How well do first-principles methods describe C7H8O2S (P-1)?

### Volume
| source | value | notes |
|---|---|---|
| lab | 10.32 Å³/atom | 293 K, diffraction |
| HSE06+D3 | 9.859 Å³/atom | calculated |
| r2SCAN+D3(BJ) | 9.47 Å³/atom | calculated |
| r2SCAN+rVV10 | 9.35 Å³/atom | calculated |
| rVV10 | 9.51 Å³/atom | calculated |